[r2SCAN meta-GGA] monoclinic Ni2PtSi4(100) surface [C2/m, No. 12], spin-paired calculation: surface energy = 1.58 J/m²
[r2SCAN meta-GGA] rhombohedral GdBrF2 [R-3m, No. 166] (remark: the magnetic order is undecided): magnetic moment = 1.75 μB per atom
[DFT (PBEsol)] hexagonal Ti4AlC3(10-10) surface [P63/mmc, No. 194]: work function = 4.02 eV
[r2SCAN meta-GGA] Ca3GeSi2O9 [P-1]: density = 3.19 g/cm³, energy above competing phases = 10 meV/atom, cohesive energy = 6.02 eV/atom
[r2SCAN meta-GGA] cubic HfRh31 [Pm-3m, No. 221]: volume = 13.9 Å³ per atom
[r²SCAN+rVV10] orthorhombic cobalt monoboride [Pnma, No. 62]: bulk modulus = 332 GPa
[r²SCAN+U] LaW4O12 [Im-3m] (remark: the magnetic order is undecided): largest atomic moment = 0.09 μB, magnetisation = 0.03 T, size of the spin polarisation at Fermi level = 9 %, lead of parallel spins over the best other order = 2 meV per magnetic atom
[r2SCAN meta-GGA] hexagonal Mn4FeGe3 [P-6c2, No. 188]: largest atomic moment = 3.48 μB, magnetisation = 1.58 T, size of the spin polarisation at Fermi level = 17 %, lead of parallel spins over the best other order = 18 meV per magnetic atom; vs experiment: Mn0.8Fe0.2Ge0.6 (alloy, P63/mcm): saturation moment per atom = 1.312 μB (Sucksmith balance)
[r2SCAN meta-GGA] Ti3Ag2 [I4/mmm]: energy above competing phases = 40 meV/atom, cohesive energy = 3.97 eV/atom, states at Fermi level = 0.83 per eV per atom
[r2SCAN meta-GGA] ZrTaC2 [R-3m]: formation energy = -0.90 eV per atom
[r2SCAN meta-GGA] Mg4Nb2O9 [P-3c1]: density = 4.39 g/cm³, energy above competing phases = -16 meV/atom, cohesive energy = 6.02 eV/atom
[HSE06 with spin-orbit coupling where it matters, averaged at 300 K, over all directions] orthorhombic Ca3MgTe4 [Cmmm, No. 65], carriers: holes: mean hole mass in HSE06 = 0.54 mₑ
[r2SCAN meta-GGA] tetragonal NiZn(100) surface, spin-paired calculation: work function = 3.98 eV
[RPBE] Mg6Cu16Si7-type Hf6Ni16Ge7(110) surface (remark: on the Hf2Ni8Ge3 side of (110), next to Hf and Ni): energy of H2O's fragments side by side in RPBE = -1.95 eV
[r2SCAN meta-GGA] tetragonal ordered Hf0.5Ti1.5As [I4mm, No. 107] (remark: −3.05 eV on another face): adsorption energy of F by r2SCAN = -2.798 eV
[r2SCAN meta-GGA] cubic ordered MgSe0.875S0.125 [F-43m, No. 216]: magnetic moment = 0.00 μB per atom
[r2SCAN meta-GGA] InIrO4 [Cmmm]: bulk modulus = 206 GPa
[r²SCAN+rVV10] trigonal La3Te2S [P-3m1, No. 164]: volume = 30.7 Å³ per atom
[HSE06 hybrid DFT] rhombohedral SmAg3Te3 [R-3, No. 148] (remark: 4f levels left out): calculated least direct gap = 1.77 eV, calculated band gap with spin-orbit coupling = 1.45 eV
[r2SCAN meta-GGA] HgZnSe2 [I-42d], (103) surface: surface energy = 0.39 J/m²
[r²SCAN+rVV10] triclinic Bi24ZrSb7S48(110) surface [P1, No. 1]: surface energy = 0.39 J/m²
[r2SCAN meta-GGA] calcite calcium carbonate [R-3c, No. 167]: volume = 12.3 Å³ per atom; vs experiment: volume = 12.25 Å³/atom (297 K, diffraction)
[r²SCAN0] triclinic Sr7LuZr8(BO3)16 [P1, No. 1]: volume = 11.9 Å³ per atom
[r2SCAN meta-GGA] scheelite calcium wolframate: shear modulus = 38 GPa, Young's modulus = 100 GPa; vs experiment: shear modulus = 37.18 GPa (tetragonal, 295 K, Hill average of measured adiabatic single-crystal elastic constants), Young's modulus = 96 GPa